MACE-MPA-0 (machine-learned potential) predicts that the Hf5Zn(110) surface (space group #123) (slab thickness = 8.9 Å) has a γ_surf of 1.60 J/m2.

r²SCAN gives La2GaAl4Si (space group #38) a density of 4.648 g/cm3, a ⟨dNN⟩ of 2.808 angstrom, a mean separation ⟨d⟩ between aluminum and its 6 closest neighbors of 2.722 angstrom and a mean separation ⟨d⟩ between silicon and its 6 closest neighbors of 2.703 angstrom.

r²SCAN gives IrRh2S8 (space group #2) an enthalpy of formation of -0.49 eV/atom.

r²SCAN+SOC predicts that a neutral Sc-on-Pt antisite defect (ScPt) in CaScPt2Ga2 (space group #164) (36-site supercell, all Δμ = 0 relative to the elemental phases) (remark: doubtful: it includes the strain energy of another functional's geometry) has an E_f of 2.61 eV.

r²SCAN predicts that W substituting for Mo (WMo) (next to 3 Co, 6 Mo and 3 Ru) in MoRu5Co (space group #156) (16.7% W-doped) (remark: doubtful) has a total spin moment per cell of 8.852 μB.

vdW-DF3-opt1 predicts that MgTaIr2 (space group #123) (remark: doubtful: it includes the strain energy of another functional's geometry) has an enthalpy of formation of -0.56 eV/atom.

OFR2 gives MgAl2SnO6 (space group #146) a reciprocal of the direction-averaged inverse hole effective mass of 1.783 m_e.

r²SCAN predicts that Ni3Sn2Bi (space group #63) has a density of 9.742 g/cm3, a ⟨dNN⟩ of 2.572 angstrom, a unit-cell parameter a of 12.04 angstrom, a b of 6.934 angstrom, a lattice constant c of 5.082 angstrom and a mean separation ⟨d⟩ between bismuth and its 6 closest neighbors of 2.663 angstrom.

PET-OMat-S (machine-learned potential) predicts that Ba2FeCu3Ga10 (space group #8) has a volume per atom of 19.3 Å³/atom.

WC predicts that VPt (space group #123) has a DOS near EF (about ±0.2 eV) of 0.714 states/eV per atom and a ⟨vF⟩ of 4.483 10⁵ m/s.

r²SCAN+D3(BJ) gives a sheet of Hf4ZrS8Te2 (space group C2/m) (1 layer) a valence band maximum below the vacuum level of 5.30 eV.

optB86b-vdW predicts that the (10-10) surface of VCu2 (space group P6/mmm) (14.3 Å film) has a DOS near EF (about ±0.2 eV) of 0.840 states/eV per atom.

r²SCAN+D3(BJ) gives a neutral Zn-on-Hf antisite defect (ZnHf) in Hf4CuZn (space group #124) (supercell of 24 atoms) a DOS near EF (about ±0.4 eV) of 0.912 states/eV per atom.

PET-MAD-S 1.6 (machine-learned potential) predicts that Zr3Hf3GeSi2 (space group #189) has an enthalpy of formation of -0.74 eV/atom.

HSE06 predicts that a neutral F interstitial defect (F_i) in SrPtWO6 (space group #149) (supercell of 27 atoms) has a largest displacement magnitude among host-lattice atoms of 0.829 angstrom.

sX-LDA gives AgCo4MnTe5Se3 (space group #8) a computed E_gap of 0.00 eV.

HSE06 predicts that a neutral La-site vacancy (VLa) in Ba2La2ZnW2O12 (space group #148) (supercell of 38 atoms) has a computed maximum bandgap in the neighbourhood of the Fermi energy of 2.112 eV, a computed occupied-unoccupied gap of 1.203 eV, a total spin moment per cell of 3 μB and a largest on-site spin moment of 0.813 μB. In experiments on undoped Ba2La2ZnW2O12 (R-3), the band gap is 3.75 eV (powder, diffuse reflectance).

LDA gives the (001) surface of Ca3Ag2F8 (space group P2/m) (9.6 Å film) (remark: doubtful: it includes the strain energy of another functional's geometry) a γ_surf of 0.54 J/m2.

PBEsol gives HfTe4 (space group #124) a frequency of the lowest Γ-point optical mode (negative values denote imaginary frequencies) of 63.41 1/cm.

HSE06 gives a neutral Si-site vacancy (VSi) in Hf4C2SiGe (space group #187) (32-site supercell, all Δμ = 0 relative to the elemental phases) (remark: doubtful: it includes the strain energy of another functional's geometry) an E_f of 2.11 eV.

vdW-DF-cx predicts that NbMoSe3Te (space group #31) has a DOS near EF (about ±0.4 eV) of 0.661 states/eV per atom.

rev-vdW-DF2 predicts that Nb4AlC2As (space group #187) has a DOS near EF (about ±0.4 eV) of 0.379 states/eV per atom.

TASK gives CaAlSiN3 (space group P21) an electron band mass of 1.18 m_e.

LDA predicts that MgRuIrSn (space group #216) has a DOS near EF (about ±0.2 eV) of 0.384 states/eV per atom and a ⟨vF⟩ of 6.594 10⁵ m/s.

PBEsol gives a neutral Br-site vacancy (VBr) (site 2 of 3) in NaGaBr4 (space group #62) (supercell of 24 atoms) a total spin moment per cell of 1 μB and a largest on-site spin moment of 0.262 μB.

HSE06 gives the Ru2Si(100) surface (space group #12) (slab thickness = 4.9 Å) a DOS near EF (about ±0.2 eV) of 0.746 states/eV per atom.

PBEsol gives Zn substituting for Ga (ZnGa) (next to 1 In, 2 S and 1 Se) in a sheet of In3Ga3SSe5 (substituted fraction x = 1/9) a valence band maximum below the vacuum level of 5.67 eV.

r²SCAN predicts that TiNb2Mo (space group Fm-3m) has a volume per atom of 16.9 Å³/atom.

PET-OMAD-S (machine-learned potential) predicts that the Y5Zn(110) surface (space group #123) (slab thickness = 10.0 Å) has a γ_surf of 0.87 J/m2.

SevenNet-l3i5+D3(BJ) (machine-learned potential) gives a sheet of Sc2CF2 (space group R-3m) (1 layer) a cleavage energy Ecl of 0.65 J/m2.

r²SCAN predicts that a neutral Ge-site vacancy (VGe) in Ba2SnGe (space group #11) (supercell of 32 atoms) has a largest displacement magnitude among host-lattice atoms of 0.140 angstrom.

r²SCAN predicts that Bi2Sb2AsP3 (space group #8) has a mean separation ⟨d⟩ between arsenic and its 6 closest neighbors of 3.000 angstrom and a mean separation ⟨d⟩ between phosphorus and its 6 closest neighbors of 2.983 angstrom.